Computed values

WC gives RbCuMnN2 (P-4m2) (remark: doubtful: it includes the strain energy of another functional's geometry) a ΔEf of 0.0 eV per atom. MACE-MPA-0 (machine-learned potential) gives ordered Sn0.5Ge1.5SiN4 (No. 6) (uniaxially strained by -0.5% along [100]) a volume per atom of 13 Å^3/atom. PBEsol predicts that cobalt monohydride (No. 225) (remark: without LO-TO splitting) has a highest Γ-point phonon frequency of 760 cm^-1. PBE+SOC gives wurtzite magnesium telluride (No. 186) (at 1.5 gigapascals) a calculated Eg^dir of 2.282 eV. Experiment gives MgTe (β, wurtzite, P63mc) at ambient pressure a band gap of 3.49 eV (direct). WC gives Sn2Si3Ge5 (I-4m2) (+3% biaxial strain in the (100) plane) a volume per atom of 26 Å^3/atom. PBEsol predicts that 21R-carborundum has a lattice parameter along the a axis of 3.081 Å, a length of lattice vector c of 52.89 Å, a ρ_calc of 3.216 g/cm3, a ⟨dNN⟩ of 1.886 Å and a minimum distance from Si to any other atom of 1.885 Å. In experiments on it, a = 3.08, c = 52.89 Å (21R). In experiments on SiC (α, P63mc), the density is 3.15 g/cm³ (single crystal, whisker). PBEsol gives ordered Cs0.5Rb0.5Os2O6 (No. 119) a lattice parameter along the a axis of 7.151 Å, a length of lattice vector c of 10.11 Å, a ρ_calc of 7.525 g/cm3 and a ⟨dNN⟩ of 2.028 Å. PBE predicts that ZrCrSi (No. 62) has a lattice parameter along the a axis of 6.760 Å, a b lattice parameter of 3.497 Å and a length of lattice vector c of 7.910 Å. rev-vdW-DF2 predicts that paraelectric SbSI (Pnma) has a volume per atom of 30 Å^3/atom. Experiment gives SbSI (Pnma) a volume of 29.49 Å³/atom (diffraction). MACE-MPA-0 (machine-learned potential) gives AlNO4 (No. 152) a volume per atom of 10 Å^3/atom. PBEsol predicts that Cs5AgTe3 (No. 189) has a ρ_calc of 4.073 g/cm3, a ⟨dNN⟩ of 3.301 Å, a lattice parameter along the a axis of 9.995 Å, a length of lattice vector c of 5.444 Å and an average distance from the Cs site to its first coordination shell of 3.775 Å. PBE predicts that ordered In0.5Ga1.5O3 (No. 8) (+3.6% (100) biaxial strain, out-of-plane dimension fixed) has a conduction-band effective mass of 0.15 m₀. SCAN predicts that a sheet of WMoSe4 has an electron affinity (EA) of 3.8 eV. optB88-vdW gives α-silver gallate a Hill-averaged shear modulus GH of 44.76 GPa, a Hill-averaged Young's modulus of 121.3 GPa, an elastic stiffness c11 of 226.5 GPa, an elastic stiffness c12 of 83.09 GPa and an elastic stiffness c13 of 68.34 GPa. LDA predicts that WNb2 (No. 164) has an electronic DOS in a window of about ±0.2 eV centered on the Fermi energy of 0.938 states/eV per atom. PBE gives ordered Hf0.5Ti2.5WC4 (No. 12) (shear strain of +1.12% between the [010] and [001] directions) an electronic DOS in a window of about ±0.4 eV centered on the Fermi energy of 0.277 states/eV per atom, a strain energy per atom of 0.847 meV atom⁻¹ and a shearing stress (τ) of 2.296 GPa.